DFT results

formula; symmetry; case; experiment; theory; result
(001) Mg2ZnSi2 surface; P2/c, #13; d_slab = 16.7 Å; -; GGA-PBEsol; specific surface energy 0.83 J m⁻²
ThCr2Si2-type BaRh2As2; -; substitutional platinum on the rhodium site (Pt_{Rh}), 10% Pt doping; -; r²SCAN; D(E) averaged from about 0.4 eV below to about 0.4 eV above E_F 0.670 states/eV per atom
ordered In0.2Ga0.8N; I-4, #82; substitutional carbon on the nitrogen site (C_{N}) (next to 4 Ga), site fraction 1/15; In0.2Ga0.8N (alloy, P63mc): band gap = 2.58 eV (film, 51 nm, band-edge photoluminescence peak); GGA-PBEsol; "calculated width of the largest electronic gap close to E_F 1.048 eV; calculated energy gap between occupied and unoccupied states 0.000 eV"
BiSbScFeO6; R3, #146; -; -; DFT-LDA; mean atomic volume 12.7 Å³/atom
RhAsI; P3m1, #156; nanosheet, number of layers: 2; -; r²SCAN; D(E) averaged from about 0.2 eV below to about 0.2 eV above E_F 0.554 states/eV per atom
PbHg2Zn3Se6; Cm, #8; substitutional arsenic on the selenium site (As_{Se}) (site 6 of 6), 5.56% As doping; -; GGA-PBE; "cell length a 15.25 Å; cell parameter along the b axis 4.152 Å; unit-cell parameter c 11.35 Å; mean distance between the dopant and its 4 nearest neighbours 2.468 Å; relative change in volume per atom -0.040 %"
AlInI6O18; P3; -; -; SevenNet-0+D3(BJ) (machine-learned potential); "polycrystalline transverse sound velocity 1.750 km s⁻¹; Debye temperature derived from elastic moduli 235.4 K"
ordered Ca0.5Sr0.5F2; R-3m, #166; -; -; GGA-PBEsol; mean atomic volume 14.6 Å³/atom
AgTeSe2; I4/mmm, #139; -; -; PET-OMAD-S (machine-learned potential); Debye temperature derived from elastic moduli 196.6 K
ordered TlIn0.75Ga0.25Se2; P-42m, #111; -; -; PET-OMAD-S (machine-learned potential); mean atomic volume 26.7 Å³/atom
Y2InCu; P4/mmm, #123; -; -; GGA-PBEsol; "D(E) averaged from about 0.4 eV below to about 0.4 eV above E_F 0.863 states/eV per atom; shear modulus (VRH average) 32.57 GPa; isotropic Young's modulus in the Voigt–Reuss–Hill (VRH) scheme 84.61 GPa; formation energy referenced to the Pm-3m phases of YCu and YIn 66.91 meV/atom; Poisson's ratio from the Hill-averaged bulk and shear moduli 0.299; v_L (polycrystal) 4.227 km s⁻¹"
PtNiSi2; Pmn21, #31; substitutional aluminum on the nickel site (Al_{Ni}), site fraction 1/8; -; GGA-PBE; ΔE_sub 1.64 eV
Zn6S5Se; P3m1; neutral Zn vacancy (site 2 of 6), 36-atom cell; -; GGA-PBEsol; "average outward displacement of the defect's nearest neighbors -0.195 Å; displacement d_max of the most displaced host atom 0.222 Å"
Ge3As4; P31c, #159; substitutional carbon on the arsenic site (C_{As}) (site 2 of 4), site fraction 1/16; -; GGA-PBEsol; ΔE_sub 2.22 eV
AgW; Pm-3m, #221; -; -; r²SCAN; D(E) averaged from about 0.4 eV below to about 0.4 eV above E_F 0.994 states/eV per atom
(11-20) Al5P3N2 surface; R3m, #160; d_slab = 3.6 Å; -; GGA-PBE; specific surface energy 0.31 J m⁻²